First-principles data

compound & symmetry & system & functional & mean atomic volume [Å^3/atom] & measured \\
\hline
Hf3ZrTa2N6 & C2 & -1.2% uniaxial strain along [001] & PBE & 11.3 & - \\
rhombohedral Al3PtRu4Ti2 & R3m, no. 160 & uniaxially strained by -1.5% along [0001] & r2SCAN+rVV10 & 13.7 & - \\
hexagonal CrSi2 & - & uniaxially strained by -2.4% along [0001] & rSCAN & 11.5 & unstrained CrSi2 (P6422): volume 12.02 Å³/atom (diffraction) \\
orthorhombic CO4Si & Imm2, no. 44 & pressurized to 7.5 GPa & PET-MAD-S 1.6 (machine-learned potential) & 11.4 & - \\
monoclinic Cl6CsLi4Rb & C2/m, no. 12 & +0.5% biaxial strain parallel to (001) & SevenNet-l3i5 (machine-learned potential) & 24.8 & - \\
HfZrSn2S8 & P3m1 & +0.8% biaxial strain in the (0001) plane & PET-OMAD-S+D3(BJ) (machine-learned potential) & 21.1 & - \\
orthorhombic ordered Ba0.5Sr0.5Zr0.5Ti0.5O3 & Pmm2, no. 25 & uniaxially strained by -2.4% along [001] & rigid-ion Morse (force field) & 13.3 & - \\
cubic O6PbSn2Zr & Fm-3m, no. 225 & - & r2SCAN & 14.6 & - \\
orthorhombic NiSi4Ti3 & Pmc21, no. 26 & -1% biaxial strain parallel to (001) & PBE & 14.3 & - \\
orthorhombic Nb2Ru4TaTi & Amm2, no. 38 & pressurized to 4 GPa & PBEsol & 14.9 & - \\
orthorhombic ordered Sn0.75Ge0.25O2 & Cmmm, no. 65 & - & r2SCAN & 11.4 & - \\
CdZnV2O7 & C2 & +1.5% biaxial strain in the (001) plane & LDA & 12.6 & - \\